Q: What does LDA give for Nb1 Ta1 Te8 V1 W1 (Cm) (+1.5% biaxial strain in the (100) plane)?
A: The average DOS within approximately ±0.4 eV of the Fermi level is 0.614 states/eV per atom, the spin polarization P close to the Fermi level is -5.65 % and the largest local spin magnetic moment μ_spin is 1.141 μB.

Q: What does r²SCAN+D3(BJ) give for Pd3TaTeSe7 (Pm)?
A: The average DOS within approximately ±0.4 eV of the Fermi level is 0.371 states/eV per atom.

Q: What does LAK give for ilmenite-type ZnSiO3 (R-3) (-1% biaxial strain in the (10-10) plane)?
A: The calculated E_gap is 5.04 eV.

Q: What does HSE06 give for ordered Mg0.25Cd0.75O (Pmmm)?
A: The calculated Eg^dir is 1.389 eV.

Q: What does mBEEF give for NiAs-type AlAs (P63/mmc) (+2% biaxial strain in the (0001) plane)?
A: The V/N is 18.4 Å3/atom.
When unstrained AlAs (F-43m) is measured, the volume is 22.67 Å³/atom (diffraction).

Task: estimate the r2SCAN result for In2 N3 Zr5 (R-3m).
Answer: average DOS within approximately ±0.2 eV of the Fermi level 0.417 states/eV per atom

Task: estimate the r2SCAN result for Co4 Ir2 Mo1 W1 (Amm2) (-0.5% biaxial strain in the (001) plane).
Answer: net magnetization 0.41 μ_B/atom

Q: What does MS2 give for ordered Sn1.5Si1.5N4 (C2) (+1% uniaxial strain along [001])?
A: The calculated E_gap is 1.64 eV.

Task: estimate the PBEsol result for antiperovskite Ca3SnO (Pm-3m).
Answer: V/N 21.7 Å3/atom
Experiment gives it a volume of 22.59 Å³/atom (diffraction).

Task: estimate the r²SCAN+SOC result for Mg1 Si1 Zn1 (P63/mmc).
Answer: V/N 17.8 Å3/atom

Task: estimate the r2SCAN result for InGa5P2Sb4 (P3m1) (-1.5% biaxial strain in the (0001) plane).
Answer: V/N 26.2 Å3/atom

Task: estimate the r2SCAN result for VMnCo4Ga2 (R3m) (R3m order with 25% unlike pairs).
Answer: formation energy per atom -0.25 eV per atom